According to HSE06, rhombohedral CuInO<sub>2</sub> (copper indium oxide) (R3m, no. 160) has a calculated band-gap energy of 0.0 eV. At the GGA-PBE level, orthorhombic TiCoIrAl (Pmmm, no. 47) (-2% biaxial strain in the (010) plane) shows a calculated band-gap energy of 0.0 eV. According to LDA, monoclinic Hf<sub>2</sub>Nb<sub>2</sub>CN<sub>3</sub> (Pm, no. 6) has a calculated band-gap energy of 0.0 eV. At the HSE06 level, ZrSiC2 (P3m1) (+1% biaxial strain in the (0001) plane) shows a calculated band-gap energy of 1.4 eV. According to GGA-PBE, HInO2 (Pa-3) (started as Pa-3) has a calculated band-gap energy of 2.0 eV. Experimentally, HInO2 (Pmn21) has an optical gap of 3.7 eV (at an unstated temperature, by diffuse reflectance, on a powder). At the HSE06 level, ScInGa2O6 (Cm) shows a calculated band-gap energy of 3.6 eV. According to r²SCAN, WMoSTe3 (P3m1) (-2.4% uniaxial strain along [1-100]) has a calculated band-gap energy of 0.3 eV. According to r²SCAN, trigonal GaAlSb<sub>2</sub> (P3m1, no. 156) has a calculated band-gap energy of 0.6 eV. According to AM05, Hf2ZrTaO8 (Pmm2) has a calculated band-gap energy of 0.0 eV. At the r²SCAN level, hexagonal TiC (titanium monocarbide) (P6<sub>3</sub>mc, no. 186) shows a calculated band-gap energy of 0.3 eV. At the PBE+U level, rhombohedral Mg<sub>3</sub>Zn<sub>2</sub>O<sub>5</sub> (R-3m, no. 166) (at 4 GPa) shows a calculated band-gap energy of 3.0 eV. At the LDA level, hexagonal CaZnBiF (P-6m2, no. 187) (at 6 GPa) shows a calculated band-gap energy of 0.0 eV. At the GGA-PBE level, alpha-Si3N4 (P31c) (+2.4% uniaxial strain along [11-20], other dimensions held) shows a calculated band-gap energy of 4.4 eV. Experiment gives unstrained Si3N4 (P31c) an optical gap of 5.6 eV (powder, diffuse reflectance edge). According to rSCAN, orthorhombic HfZrAs<sub>4</sub> (Pmn2<sub>1</sub>, no. 31) has a calculated band-gap energy of 0.0 eV. According to SCAN, cubic perovskite LaNiO<sub>3</sub> (at 2 GPa) has a calculated band-gap energy of 0.0 eV. In experiments on LaNiO3 (R-3c) at ambient pressure, the band gap is 0 eV (a metal, no gap). At the GGA-PBEsol level, tetragonal Mg<sub>3</sub>ZnO<sub>4</sub> (P4/mmm, no. 123) shows a calculated band-gap energy of 2.6 eV. At the GGA-PBE level, Ga7P6As (R3m) (+4.5% shear strain between [0001] and [1-100]) shows a calculated band-gap energy of 1.0 eV. According to LDA, hexagonal CrP (chromium monophosphide) (P6<sub>3</sub>/mmc, no. 194) (on the lattice of CrAs) has a calculated band-gap energy of 0.0 eV. At the r2SCAN+rVV10 level, PdSeS (P21/c) (+1% uniaxial strain along [001], other dimensions held) shows a calculated band-gap energy of 0.2 eV. Experimentally, unstrained PdSeS (alloy, Pbca) has a band gap of 0.65 eV. According to PBE0@PBE, monoclinic KH<sub>2</sub>PO<sub>3</sub>Te (Cm, no. 8) has a calculated band-gap energy of 4.8 eV. At the PBEsol0 level, titania-II shows a calculated band-gap energy of 4.8 eV. Experimentally, TiO2 (Pbcn) has a band gap of 3.18 eV (powder, nanostructure, valence-loss EELS and UV-VIS diffuse reflectance). According to HSEsol, Sc5C3N (P63mc) (at 6 GPa) has a calculated band-gap energy of 0.2 eV. According to HSE06@PBE, trigonal Cd<sub>2</sub>ZnTe<sub>3</sub> (P3m1, no. 156) (-3.6% biaxial strain in the (0001) plane) has a calculated band-gap energy of 1.2 eV. At the HSE06@PBE level, a sheet of Al2BN3 (-1% biaxial strain in its plane) shows a calculated band-gap energy of 4.4 eV.